Computed values

| crystal | space group | system | theory | result | experimental value |
|---|---|---|---|---|---|
| Sn₂SSeTe₂ | P2 | - | HLE17 | average electron effective mass 0.15 m_0 | - |
| Ga<sub>2</sub>AlPAs<sub>2</sub> | P3m1 | - | HSE06 | calculated VBM–CBM gap 1.94 eV | - |
| LiAu<sub>4</sub>Sn | F-43m | - | PET-OMat-S (machine-learned potential) | incompressibility 89 GPa | - |
| C<sub>10</sub>H<sub>14</sub>O<sub>4</sub>Pt | P-1 | -0.8% biaxial strain in the (001) plane | r²SCAN+rVV10 | volume per atom 8.9 Å³/atom | unstrained C10H14O4Pt (P-1): volume 9.54 Å³/atom (200 K, diffraction) |